Simulation summary

half-Heusler BiPtSc by DFT-LDA => mean atomic volume 21.7 Å^3/atom
Zn3Cd4S5Te2 in R3m, at 4.5 GPa by WC => mean atomic volume 22.9 Å^3/atom
ordered Sr0.5Ca0.5Se2 in P2/c by DFT (PBEsol) => mean atomic volume 27.5 Å^3/atom
Be3Cd3S2Se4 in P3m1 by DFT (PBEsol) => mean atomic volume 21.1 Å^3/atom
SnMgO3 in C2/m by PET-MAD-S 1.6 (machine-learned potential) => mean atomic volume 11.8 Å^3/atom
MoTa5CN5 in P3m1 by SevenNet-0 (machine-learned potential) => mean atomic volume 10.9 Å^3/atom
zinc-blende HgSe in F-43m by r2SCAN meta-GGA => mean atomic volume 29.6 Å^3/atom; vs experiment: volume = 28.07 Å³/atom (diffraction)
ordered Zn0.5Cd0.5Se in P-4m2 by HSE06 hybrid DFT => mean atomic volume 26.0 Å^3/atom
NbZr2Si2 in P4/mbm by mBEEF => mean atomic volume 17.5 Å^3/atom
Pb2Ge3C in Cm, at 6 GPa by HSE06 hybrid DFT => mean atomic volume 22.0 Å^3/atom
Nb2IrCo3 in R-3m by PET-OMat-S (machine-learned potential) => mean atomic volume 13.6 Å^3/atom
InGaTe2 in P3m1 by rVV10 => mean atomic volume 34.3 Å^3/atom
Ga6P2AsSb3 in P3m1 by PET-OMat-S (machine-learned potential) => mean atomic volume 25.8 Å^3/atom
Co2CdO3 in P3m1 by r2SCAN meta-GGA (remark: not the ground state) => mean atomic volume 13.1 Å^3/atom
Ti2SiGeO8 in I-4m2 by HISS => mean atomic volume 9.8 Å^3/atom
zinc-blende MgSe in F-43m, +2.25% biaxial strain in the (111) plane by PBEsol+D3(BJ) => mean atomic volume 25.9 Å^3/atom
ordered BCl1.5I1.5 in Pm, at 1.5 GPa by DFT-LDA => mean atomic volume 26.9 Å^3/atom
KTlSi in P-6m2 by r²SCAN+D4 => mean atomic volume 31.7 Å^3/atom
CdO in Pm-3m by revTPSS => mean atomic volume 12.2 Å^3/atom; vs experiment: CdO (Fm-3m): volume = 12.95 Å³/atom (diffraction)
Si2CGe in Pmn21 by BEEF-vdW => mean atomic volume 15.1 Å^3/atom
TaLaCa2O6 in R-3, (0001)-plane biaxial strain: -0.8% by r2SCAN meta-GGA => mean atomic volume 14.3 Å^3/atom
Pt3Rh in Pmmm by r²SCAN+rVV10 => mean atomic volume 14.7 Å^3/atom
LiInTe2 in R-3m by DFT (PBEsol) => mean atomic volume 26.3 Å^3/atom
NbLiO2 in R3m by vdW-DF3-opt2 => mean atomic volume 9.6 Å^3/atom; vs experiment: NbLiO2 (P63/mmc): volume = 9.66 Å³/atom (diffraction)